DFT results

alpha-BiTaO₄
functional: PBE+D3
volume: 14.0 Å³/atom
experimental value: volume 13.72 Å³/atom (diffraction)

Zn₂Mo₃O₈ (space group P6₃mc, No. 186)
functional: HSE06 hybrid DFT
calculated least direct gap: 3.00 eV
experimental value: smallest direct gap 1.9 eV (single crystal, photoelectrochemical photocurrent spectrum)

B1 AgCl
functional: DFT (PBEsol)
lattice constant a: 5.450 Å
experimental value: a = 5.55 Å

K2S (space group Fm-3m)
functional: r2SCAN meta-GGA
calculated least direct gap: 2.95 eV

CdSnP₂ chalcopyrite
functional: rev-vdW-DF2
volume: 25.7 Å³/atom

iridarsenite (IrAs₂) (space group P2₁/c, No. 14)
functional: r²SCAN0
volume: 17.2 Å³/atom
experimental value: volume 17.34 Å³/atom (diffraction)

weissbergite (TlSbS2) (space group P-1), on the r2SCAN+rVV10 structure
functional: HSE06 hybrid DFT
calculated band gap: 1.88 eV
experimental value: band gap 1.56 eV (300 K, indirect, reflectivity)

Tl2O3 (space group Ia-3)
functional: RPBE
volume: 16.1 Å³/atom
experimental value: volume 14.61 Å³/atom (diffraction)

Ta4AlC3 (space group P63/mmc)
functional: r²SCAN+D3
isotropic shear modulus: 164 GPa
isotropic Young's modulus: 404 GPa
isotropic Poisson's ratio: 0.236
elastic constant C11: 471 GPa
elastic constant C12: 163 GPa
elastic constant C13: 157 GPa
experimental value: shear modulus 132 GPa (β, 413 MAX phase), Young's modulus 324 GPa, Poisson's ratio 0.23 (β)

LiBaB₉O₁₅ (space group R-3c, No. 167), on the r2SCAN structure
functional: G₀W₀@HSE06
calculated band gap: 9.46 eV

Ba₂BiInS₅ (space group Cmc2₁, No. 36)
functional: MS2
volume: 27.4 Å³/atom
experimental value: volume 27.36 Å³/atom (293 K, diffraction)

Cu6Sn5 (space group C2/c)
functional: BEEF-vdW
lattice constant a: 11.257 Å
lattice constant b: 7.449 Å
lattice constant c: 10.066 Å
cell angle β: 98.73 degrees
experimental value: a = 11.022, b = 7.282, c = 9.827 Å (on the paper's own axes)

VOCl (space group Pmmn, No. 59), on the r2SCAN+U+rVV10 structure
functional: HSE06 hybrid DFT
calculated band gap: 3.05 eV
experimental value: band gap 2.0 eV (orthorhombic layered oxyhalide (FeOCl type), optical absorption)

zircon-type GdVO₄
functional: PBE+U
formation energy: -3.16 eV/atom

rock-salt EuSe (space group Fm-3m)
functional: r²SCANh
calculated band gap: 0.30 eV
experimental value: band gap 1.8 eV (298 K)

EuGa2Se4 (space group Fddd)
functional: DFT (PBEsol)
lattice constant a: 12.686 Å
lattice constant b: 20.987 Å
lattice constant c: 21.210 Å
experimental value: a = 12.736, b = 21.336, c = 21.579 Å (diffraction, on the paper's own axes)

Mg₃Al₂Si₃O₁₂ (space group Ia-3d, No. 230), on the r2SCAN structure
functional: G₀W₀@r²SCAN
calculated least direct gap: 8.70 eV
experimental value: band gap 8.7 eV (pyrope, 300 K, normal-incidence specular reflectance)

RhPb (space group P6/mmm, No. 191)
functional: revPBE+D3
volume: 20.6 Å³/atom
experimental value: volume 20.61 Å³/atom (diffraction)

chalcopyrite CuGaS₂ (space group I-42d, No. 122)
functional: revPBE
remark: of the electrons alone, at long wavelengths
refractive index: 2.98
birefringence: 0.00871
experimental value: refractive index 2.67 (chalcopyrite), size of the birefringence 0.0057 (ne < no)

Heusler Ni2MnSn (space group Fm-3m)
functional: optB88-vdW
volume: 13.8 Å³/atom
experimental value: volume 13.91 Å³/atom (diffraction)

PbCu₂O₂ (space group C2/c, No. 15)
functional: DFT (PBEsol)
calculated least direct gap: 0.72 eV
experimental value: band gap 1.7 eV (powder, optical measurement)

β-NaBH₄ (space group P4₂/nmc, No. 137)
functional: r²SCANh
bulk modulus: 22 GPa
experimental value: bulk modulus 22.2 GPa (tetragonal)

BaSm₂ZnO₅ (space group Pnma, No. 62)
functional: BLYP
static dielectric constant: 31.7
experimental value: static permittivity 18.5 (ceramic, microwave frequency (GHz))

BaAl4Se7 (space group Pc), on the r2SCAN+rVV10 structure
functional: G₀W₀@PBE
calculated least direct gap: 3.86 eV